GGA-PBEsol run on PbSnO3 in #99 finished: volume = 14 Å³ per atom; vs expt.: PbSnO3 (Fd-3m): volume = 15.39 Å³/atom (diffraction)
GGA-PBEsol run on BaSc2SnO6 in #155, at 16 GPa finished: volume = 12 Å³ per atom